Pb2FeCoO6 [Fm-3m] / PET-OMat-S (machine-learned potential) / atomic volume 12 Å^3/atom
HgZnSe2 [P3m1] / PET-OMAD-S (machine-learned potential) / atomic volume 25 Å^3/atom
Pt3Te2, free-standing 2D crystal, +1% in-plane biaxial strain / PBE / frequency of the lowest Γ-point optical mode (negative values denote imaginary frequencies) -34.83 1/cm
TmCr4Sb2 [P42nm] / PBE / enthalpy of formation 0.0 eV per atom
Pt5AlP [P4/mmm] / PET-OMAD-S (machine-learned potential) / atomic volume 15 Å^3/atom
Hf2CAs [R-3m] / PET-OMAD-S (machine-learned potential) / enthalpy of formation -1.0 eV per atom
Ti2C [Fd-3m], +1.6% biaxial strain in the (110) plane / PBEsol / atomic volume 13 Å^3/atom
WTi3O8 [P2/m], at 5 GPa / LDA (VWN) / N(E) within ~0.4 eV of EF 0.385 states/eV per atom
Fe3AlSi [Pm-3m] / PBE / largest atomic spin magnetic moment 2.053 Bohr magnetons
LaLi2GaO4 [C2/m], at 10 GPa / HSE06@PBE / calculated minimum direct band gap 4.350 eV
tetragonal SrHfO3 [I4/mcm], +1.5% strain applied along the [100] axis / HSE06@PBE / calculated minimum direct band gap 5.782 eV; vs expt.: SrHfO3 (Pnma): band gap = 6.1 eV (film, spectroscopic ellipsometry)
GaAl2P3 [P3m1] / MACE-MPA-0 (machine-learned potential) / atomic volume 21 Å^3/atom
Pt2Si3 [P63/mmc], +1% strain applied along the [1-100] axis / PET-OMat-S (machine-learned potential) / atomic volume 16 Å^3/atom
ScGe2SbTe5 [P3m1], (0001) in-plane biaxial strain of +1.5% / rev-vdW-DF2 / out-of-plane strain ε⊥ for the (0001) orientation -1.221 %
YTaBr7Cl [P1], -1.2% biaxial strain in the (100) plane / PBE+D3(BJ) / atomic volume 32 Å^3/atom
beta-SnS / rev-vdW-DF2 / lattice parameter along the a axis 4.085 Å / unit-cell edge length b 11.51 Å / lattice parameter c 4.100 Å / crystal density 5.194 g/cc / mean nearest-neighbour distance 2.604 Å; vs expt.: SnS (herzenbergite, Pnma): density = 5.22 g/cm³